{"formula": "CuTaO3", "sg": "R-3c", "case": "(11-20) surface, 7.8 Å film", "xc": "DFT (PBEsol)", "surface energy per unit area [J/m2]": 1.09}
{"formula": "SnSiC2", "sg": "P3m1, trigonal", "xc": "DFT (PBE)", "cell parameter a [angstrom]": 3.349, "c [angstrom]": 16.52}
{"formula": "Li2TaNbO6", "sg": "R-3", "xc": "MACE-MPA-0+D3(BJ) (machine-learned potential)", "Hill-averaged shear modulus GH [GPa]": 96.50, "Hill Young's modulus EH [GPa]": 237.5, "elastic stiffness c11 [GPa]": 275.2, "elastic stiffness c12 [GPa]": 61.59, "elastic stiffness c13 [GPa]": 98.95, "elastic stiffness c33 [GPa]": 253.2}
{"formula": "Sn5Ge3Si2", "sg": "Cm, monoclinic", "xc": "GFN1-xTB (tight binding)", "Hill-averaged shear modulus GH [GPa]": 22.35, "Hill Young's modulus EH [GPa]": 60.25, "Hill-averaged Poisson ratio": 0.348, "Vickers hardness (empirical model) [GPa]": 3.375}
{"formula": "AlIrCu", "sg": "Pmmm, orthorhombic", "case": "neutral C interstitial, 24-atom supercell", "xc": "DFT (PBE)", "DOS near EF (about ±0.4 eV) [states/eV per atom]": 0.316}
{"formula": "Bi5SbSeTe8", "sg": "Cm", "case": "sheet, 1 layer", "xc": "PBE+D3(BJ)", "formation energy per atom [eV per atom]": -0.14}
{"formula": "Cd2SSe", "sg": "Cm, monoclinic", "case": "neutral S monovacancy (site 1 of 3), 36-atom supercell, referenced to the pure elements", "xc": "SCAN", "remark": "doubtful: it includes the strain energy of another functional's geometry", "energy of formation [eV]": 3.03}
{"formula": "CrSi2-type tantalum digermanide", "xc": "DFT (PBE)", "cell parameter a [angstrom]": 5.002, "c [angstrom]": 6.811, "ρ [g/cm^3]": 11.01, "average nearest-neighbour interatomic distance [angstrom]": 2.685, "smallest interatomic separation [angstrom]": 2.680, "experiment": "a = 4.948 Å (CrSi2 type), density = 11.392 g/cm³ (CrSi2 type, X-ray density)"}
{"formula": "CV2", "sg": "P-3m1, trigonal", "xc": "PET-OMat-S (machine-learned potential)", "formation energy per atom [eV per atom]": -0.52, "experiment": "CV2 (phase not stated): formation enthalpy = -147.5 kJ/mol (298 K)"}
{"formula": "ZnMnO3", "sg": "R32, rhombohedral", "case": "Mn-site Pr, 1/8 substitution", "xc": "r2SCAN meta-GGA", "remark": "doubtful: it includes the strain energy of another functional's geometry", "substitution energy E_sub [eV]": -2.94}
{"formula": "AuLiO", "sg": "Cmme, orthorhombic", "case": "neutral Au monovacancy, 24-atom supercell", "xc": "DFT (PBEsol)", "average displacement of first-nearest-neighbor atoms away from the defect site [angstrom]": -0.170, "largest displacement magnitude among host-lattice atoms [angstrom]": 0.856}
{"formula": "chalcopyrite copper indium sulfide (110)", "sg": "I-42d, tetragonal", "case": "9.9 Å thick film", "xc": "DFT (PBEsol)", "remark": "doubtful: it includes the strain energy of another functional's geometry", "surface energy per unit area [J/m2]": 0.58}
{"formula": "Zr2NbHf2N5", "sg": "C2/m, monoclinic", "xc": "DFT (PBE)", "ρ [g/cm^3]": 9.967, "average nearest-neighbour interatomic distance [angstrom]": 2.217, "cell parameter a [angstrom]": 10.61, "unit-cell parameter b [angstrom]": 3.209, "c [angstrom]": 7.901, "cell angle beta (conventional cell) [degrees]": 119.6}
{"formula": "Cu2SrSb2", "sg": "P4/nmm, tetragonal", "case": "neutral Cu monovacancy (5-fold site), 30-atom supercell, referenced to the pure elements", "xc": "PET-MAD-S 1.6 (machine-learned potential)", "energy of formation [eV]": -0.01}
{"formula": "In6P4SbAs", "sg": "Pm, monoclinic", "xc": "DFT (PBE)", "calculated HOMO-LUMO gap [eV]": 0.000}
{"formula": "TiWAl3Sn", "sg": "Fdd2", "xc": "revTPSS", "DOS near EF (about ±0.4 eV) [states/eV per atom]": 0.615}
{"formula": "matlockite-type BaFBr", "sg": "P4/nmm, tetragonal", "case": "neutral Br self-interstitial, 24-atom supercell", "xc": "WC", "remark": "doubtful", "net spin magnetic moment per cell [Bohr magnetons]": 0.333, "largest on-site spin moment [Bohr magnetons]": 0.122}
{"formula": "W2S3Te", "sg": "Pmn21", "xc": "PBE+D3(BJ)", "incompressibility [GPa]": 59}
{"formula": "Zn2Cd2MgS5", "sg": "Cm, monoclinic", "case": "neutral Zn antisite on the Cd site (site 2 of 2), 30-atom supercell, referenced to the pure elements", "xc": "PET-OMAD-S (machine-learned potential)", "energy of formation [eV]": -0.44}
{"formula": "Mo3NbSe8", "sg": "Pmm2, orthorhombic", "xc": "PBE+D3(BJ)", "formation energy per atom [eV per atom]": -0.72}
{"formula": "AlGa4N4P", "sg": "R3m, rhombohedral", "case": "neutral Ga monovacancy (site 1 of 4), 30-atom supercell, referenced to the pure elements", "xc": "PET-OMat-S (machine-learned potential)", "energy of formation [eV]": 0.04}
{"formula": "CoTi", "sg": "Pm-3m", "xc": "DFT-LDA", "remark": "doubtful", "formation energy per atom [eV per atom]": -0.39, "experiment": "formation enthalpy = -82.6 kJ/mol (298 K, direct synthesis calorimetry)"}
{"formula": "SbAsTa2O8", "sg": "Pnn2, orthorhombic", "xc": "DFT (PBE)", "hole effective mass (harmonic mean over directions) [m_e]": 3.245}
{"formula": "ZnV3Zr2", "sg": "R-3m, rhombohedral", "xc": "PET-OMat-S (machine-learned potential)", "polycrystalline transverse sound velocity [km/s]": 2.100, "θD^el [K]": 276.5}